Within hybrid DFT (HSE06), Sb substituting for Ti in LiNbO3-type MgTiO3 (R3c) (1 in 8) (remark: doubtful: a hybrid seldom loses a moment, so this one has probably kept a false state from its start) is found to have a calculated max. energy gap near EF of 4.276 eV, a calculated HOMO-LUMO gap of 0.000 eV, a net magnetic moment of the simulation cell (spin only) of 0.000 μ_B and a maximum local spin moment of 0.000 μ_B. In experiments on undoped MgTiO3 (R-3), the band gap is 3.7 eV (298 K).
Within hybrid DFT (HSE06), a substitutional Zn impurity at the Cd site (site 2 of 4) in ordered Cd0.625Hg0.375Te (P-4) (substitution level 1/10) is found to have a calculated max. energy gap near EF of 0.915 eV and a calculated HOMO-LUMO gap of 0.915 eV.
Within DD-r2SCANH, Li substituting for Te (6-fold site) in Te4O9 (R-3) (1 in 8) is found to have a calculated max. energy gap near EF of 2.619 eV, a calculated HOMO-LUMO gap of 0.610 eV, a net magnetic moment of the simulation cell (spin only) of 0.993 μ_B and a maximum local spin moment of 0.072 μ_B.
Within PBE0-1/3, a substitutional Sn impurity at the Bi site in Bi2MnNiO6 (P2_1/c) (substitution level 1/8) is found to have a calculated max. energy gap near EF of 3.457 eV, a calculated HOMO-LUMO gap of 3.457 eV, a net magnetic moment of the simulation cell (spin only) of 21 μ_B and a maximum local spin moment of 3.515 μ_B.
Pt substituting for Cu in chalcopyrite CuGaSe2 (I-42d) (25% Pt) was studied in hybrid DFT (HSE06), where its calculated max. energy gap near EF equals 0.400 eV and its calculated HOMO-LUMO gap equals 0.000 eV. When undoped CuGaSe2 (chalcopyrite, I-42d) is measured, the band gap is 1.67 eV (direct).
Within hybrid DFT (HSE06), Rb3IrO4 (I4/mmm) (remark: doubtful) is found to have a calculated max. energy gap near EF of 1.571 eV.
Within DFT (r2SCAN), a substitutional Ga impurity at the Pt site (next to 6 S) in ordered SnPtS2.5Se1.5 (P3m1) (substitution level 1/6) is found to have a calculated max. energy gap near EF of 0.416 eV and a calculated HOMO-LUMO gap of 0.000 eV.
Within DFT (r2SCAN), SrCuSF (P4/nmm) is found to have a calculated max. energy gap near EF of 2.043 eV and a calculated HOMO-LUMO gap of 2.043 eV. As measured, it has a band gap of 3.1 eV.
Within hybrid DFT (HSE06), a neutral F vacancy in CsClF2 (C2/m) (32-atom simulation cell) (remark: doubtful) is found to have a calculated max. energy gap near EF of 3.341 eV.
I substituting for Te (3-fold site) in Mo3Te4 (R-3) (1 in 16) was studied in DFT-PBEsol, where its calculated max. energy gap near EF equals 0.619 eV and its calculated HOMO-LUMO gap equals 0.000 eV. As measured, undoped Mo3Te4 (hR15, R-3) has a band gap of 0 eV (a metal, no gap).
A substitutional Ca impurity at the Sn site in ilmenite cadmium metastannate (substitution level 1/8) was studied in hybrid DFT (HSE06), where its calculated max. energy gap near EF equals 2.005 eV, its calculated HOMO-LUMO gap equals 0.379 eV, its net magnetic moment of the simulation cell (spin only) equals 2 μ_B and its maximum local spin moment equals 0.274 μ_B. Experimentally, undoped CdSnO3 (ilmenite, R-3) has a band gap of 3.07 eV.
As substituting for Se (site 2 of 2) in LaCu2BiO2Se2 (P4mm) (1 in 8) was studied in hybrid DFT (HSE06), where its calculated max. energy gap near EF equals 0.398 eV, its calculated HOMO-LUMO gap equals 0.000 eV and its maximum local spin moment equals 0.138 μ_B.
A neutral Zn vacancy in barium zincate (Cmcm) (32-atom simulation cell) was studied in DFT (r2SCAN), where its calculated max. energy gap near EF equals 2.957 eV and its calculated HOMO-LUMO gap equals 0.000 eV.
A neutral O vacancy (site 3 of 4) in KSO4 (P-1) (24-atom cell) was studied in hybrid DFT (HSE06) (remark: doubtful: it relaxed to a cell whose proportions differ from the given one's by over 8%), where its calculated max. energy gap near EF equals 5.773 eV and its calculated HOMO-LUMO gap equals 5.773 eV.
Within hybrid DFT (HSE06), a substitutional Se impurity at the N site in copper(I) tetracyanoborate (P-43m) (substitution level 1/16) is found to have a calculated max. energy gap near EF of 2.024 eV, a calculated HOMO-LUMO gap of 0.806 eV, a net magnetic moment of the simulation cell (spin only) of 1 μ_B and a maximum local spin moment of 0.394 μ_B.
A substitutional S impurity at the I site in copper mercury iodide (P-42m) (substitution level 1/16) was studied in DFT (r2SCAN) (remark: doubtful: the result may have an error that comes from the set-up or the analysis), where its calculated max. energy gap near EF equals 0.658 eV. Measurements on Cu2HgI4 (I-42m) find a band gap of 1.96 eV (film, optical measurement).